Ca5Cu6O12 (P2/c): calculated and measured properties

Volume
- lab: 12.23 Å³/atom (diffraction)
- calculated, r²SCAN+U: 12.19 Å³/atom
- calculated, r²SCAN: 12.19 Å³/atom